Simulation summary

Compound; Symmetry; Theory; Result; observed
WNb; #166; PET-OMat-S (machine-learned potential); energy of formation 0.4 eV/atom; -
δ-HAlO2; #58; PET-MAD-S 1.6 (machine-learned potential); volume 7 Å³/atom; HAlO2 (Pnma): volume 7.37 Å³/atom (diffraction)